{"formula": "Al2AsP", "sg": "P-4m2, tetragonal", "xc": "PBE", "cell volume per atom [A^3/atom]": 22.1}
{"formula": "NaSr3BiO6", "sg": "R-3c", "xc": "PBE+D4", "cell volume per atom [A^3/atom]": 15.5}
{"formula": "Cd3HgTe4", "sg": "P-43m, cubic", "xc": "PET-MAD-S 1.6 (machine-learned potential)", "cell volume per atom [A^3/atom]": 35.3}
{"formula": "W5Mo2", "sg": "Fmmm, orthorhombic", "xc": "r2SCAN", "cell volume per atom [A^3/atom]": 15.8}
{"formula": "Sr4CuCoN4", "sg": "C2/m, monoclinic", "xc": "r2SCAN", "cell volume per atom [A^3/atom]": 18.2}
{"formula": "Cs4SnTeS3", "sg": "R3m, rhombohedral", "xc": "PET-OMAD-S (machine-learned potential)", "cell volume per atom [A^3/atom]": 39.9}
{"formula": "TaNb5S4O4", "sg": "Pm", "xc": "SevenNet-l3i5 (machine-learned potential)", "cell volume per atom [A^3/atom]": 17.6}
{"formula": "InGaAl2O6", "sg": "R3, rhombohedral", "xc": "MACE-MPA-0 (machine-learned potential)", "cell volume per atom [A^3/atom]": 10.0}
{"formula": "rock-salt aluminum nitride", "xc": "PBEsol", "cell volume per atom [A^3/atom]": 8.3, "lab value": "AlN (P63mc): volume 10.43 Å³/atom (diffraction)"}
{"formula": "GaAlNP", "sg": "P3m1, trigonal", "xc": "r2SCAN", "cell volume per atom [A^3/atom]": 15.3}
{"formula": "smithsonite (zinc carbonate)", "xc": "r2SCAN", "cell volume per atom [A^3/atom]": 9.3, "lab value": "volume 9.39 Å³/atom (diffraction)"}
{"formula": "In3GaP4", "sg": "P-43m, cubic", "xc": "CHGNet 0.3.0 (machine-learned potential)", "cell volume per atom [A^3/atom]": 24.5}
{"formula": "A15 Mo3Al", "sg": "Pm-3n, cubic", "xc": "PBEsol", "cell volume per atom [A^3/atom]": 14.9}
{"formula": "Si3As4", "sg": "P-43m, cubic", "xc": "PET-OMAD-S (machine-learned potential)", "cell volume per atom [A^3/atom]": 21.1}
{"formula": "2H-tungsten ditelluride", "xc": "LDA", "cell volume per atom [A^3/atom]": 24.3}
{"formula": "NaSrP", "sg": "P-62m, hexagonal", "xc": "PBEsol", "cell volume per atom [A^3/atom]": 24.7}
{"formula": "hafnium disulfide (HfS2)", "sg": "C2/m, monoclinic", "xc": "PET-MAD-S 1.6+D3(BJ) (machine-learned potential)", "cell volume per atom [A^3/atom]": 22.4}
{"formula": "ZrTiSi2", "sg": "Pmn2_1, orthorhombic", "xc": "PBEsol", "cell volume per atom [A^3/atom]": 15.9}
{"formula": "ferroelectric lithium tantalate", "sg": "R3c, rhombohedral", "xc": "r2SCAN+D3(BJ)-ATM", "cell volume per atom [A^3/atom]": 10.4, "lab value": "volume 10.57 Å³/atom (293 K, diffraction)"}
{"formula": "GeSiN2O", "sg": "Cm, monoclinic", "xc": "PBE", "cell volume per atom [A^3/atom]": 13.2}
{"formula": "magnesium oxide (MgO)", "sg": "F-43m, cubic", "xc": "RPBE", "cell volume per atom [A^3/atom]": 12.6, "lab value": "MgO (Fm-3m): volume 9.33 Å³/atom (diffraction)"}
{"formula": "V2WC3", "sg": "P-62c, hexagonal", "xc": "PBEsol", "cell volume per atom [A^3/atom]": 9.5}
{"formula": "HfZr2Ti2N5", "sg": "I4/mmm, tetragonal", "xc": "PET-MAD-S 1.6 (machine-learned potential)", "cell volume per atom [A^3/atom]": 11.1}
{"formula": "PdAuCu2Sn2", "sg": "I4mm, tetragonal", "xc": "PET-OMAD-S (machine-learned potential)", "cell volume per atom [A^3/atom]": 17.0}
{"formula": "WMoTe4", "sg": "Pmn2_1, orthorhombic", "xc": "r2SCAN+rVV10", "cell volume per atom [A^3/atom]": 26.2}
{"formula": "ScAl2BiO6", "sg": "R3, rhombohedral", "xc": "SCAN", "cell volume per atom [A^3/atom]": 10.4}
{"formula": "Ge2Sb2Te5", "sg": "Cm", "xc": "MACE-MPA-0 (machine-learned potential)", "cell volume per atom [A^3/atom]": 32.5}
{"formula": "rock-salt sodium chloride", "xc": "r2SCAN", "cell volume per atom [A^3/atom]": 21.9, "lab value": "volume 22.19 Å³/atom (diffraction)"}
{"formula": "Y2Sc2Ga3N7", "sg": "Imm2, orthorhombic", "xc": "PET-OMat-S (machine-learned potential)", "cell volume per atom [A^3/atom]": 11.8}
{"formula": "Fe2CoNiAl4", "sg": "P4/mmm, tetragonal", "xc": "EAM (force field)", "cell volume per atom [A^3/atom]": 13.2}
{"formula": "TiZrO4", "sg": "I4_1/a, tetragonal", "xc": "WC", "cell volume per atom [A^3/atom]": 10.7}
{"formula": "BaGa2As2", "sg": "P2_1/c, monoclinic", "xc": "PBE", "cell volume per atom [A^3/atom]": 26.9, "lab value": "volume 25.62 Å³/atom (200 K, diffraction)"}